| Crystal | Symmetry | System | Method | Volume [Å^3/atom] | experiment |
|---|---|---|---|---|---|
| bcc calcium metal | - | - | SevenNet-0 (machine-learned potential) | 41.6 | Ca (Fm-3m): volume = 43.93 Å³/atom (298 K, diffraction) |
| 3R beta-diindium triselenide | - | - | LDA | 24.0 | volume = 27.85 Å³/atom (diffraction) |
| Co2GeSi | P21 | - | r2SCAN+rVV10 | 11.2 | - |
| InAl3P2As2 | Pmm2 | ε_biax = +3% in the (010) plane | PBE | 24.5 | - |
| CuSnO2 | P4mm | - | LDA | 14.4 | - |
| BaPbZr2O6 | P4/mmm | - | PET-OMat-S (machine-learned potential) | 14.9 | - |
| ZnCdC2O6 | R-3 | - | LDA | 10.0 | - |
| Ge2Si | P3m1 | -2% uniaxial strain along [11-20] | PBEsol | 21.6 | - |
| CdCu2O3 | P3m1 | ε_biax = -0.8% in the (0001) plane | SevenNet-l3i5 (machine-learned potential) | 13.3 | - |
| Hg2Zn3SeTe4 | Imm2 | ε_biax = +1.5% in the (001) plane | LDA | 28.7 | - |
| Ni3MgO4 | Pm-3n | - | PBE | 9.5 | - |
| orthorhombic copper germanium selenide | - | ε_biax = -0.5% in the (001) plane | PBE | 22.4 | unstrained Cu2GeSe3 (Cc): volume = 21.48 Å³/atom (293 K, diffraction) |
| delta-molybdenum mononitride | P63mc | [0001] axis strained uniaxially by -1% | PET-OMat-S (machine-learned potential) | 10.1 | unstrained MoN (P63mc): volume = 10.01 Å³/atom (diffraction) |
| Hf3Ni2Si3 | Cmcm | - | r2SCAN | 15.0 | volume = 15.35 Å³/atom (diffraction) |
| GeSb2Se2Te2 | Imm2 | at 2 GPa | SevenNet-l3i5 (machine-learned potential) | 28.4 | - |
| CSi5 | I-4m2 | - | GFN1-xTB (tight binding) | 17.9 | - |
| lisitsynite (KBSi2O6) | - | at 3 GPa | r2SCAN | 11.7 | KBSi2O6 (P212121) at ambient pressure: volume = 12.23 Å³/atom (diffraction) |
| HfMoO5 | Pmn21 | - | PBEsol | 14.1 | - |
| FeCoSi | P-3m1 | - | PET-OMat-S (machine-learned potential) | 10.9 | - |
| TeSe3 | P4/mmm | - | r2SCAN+D3(BJ) | 24.4 | - |
| Hf6C5N | C2/m | - | PET-OMat-S (machine-learned potential) | 12.4 | - |
| L10 NiZn | P4/mmm | - | MACE-MPA-0 (machine-learned potential) | 12.1 | volume = 12.19 Å³/atom (diffraction) |
| diamond-structure metallic lead | - | - | PBE | 43.5 | Pb (Fm-3m): volume = 30.32 Å³/atom (diffraction) |
| ZrTiH2 | Pmmm | ε_biax = -1% in the (010) plane | PBE | 11.5 | - |
| LiTi3O4 | Cmmm | - | r2SCAN | 9.1 | - |
| SiMo4Ge7 | Pm | ε_biax = +1.5% in the (001) plane | r2SCAN | 15.9 | - |
| AlTaO4 | Cmmm | - | PBEsol | 10.4 | AlTaO4 (C2/m): volume = 11.73 Å³/atom (diffraction) |
| Cd2Zn2S3Se | Pmm2 | - | LDA | 22.0 | - |
| CsCl-type LaMg | - | - | r2SCAN | 31.4 | volume = 31.29 Å³/atom (diffraction) |
| HfWN | Cm | - | PET-MAD-S 1.6 (machine-learned potential) | 13.4 | - |
| TaSbO5 | I4mm | at 10 GPa | PET-MAD-S 1.6 (machine-learned potential) | 16.9 | - |
| Pb2BiTaO6 | Amm2 | - | r2SCAN | 16.9 | - |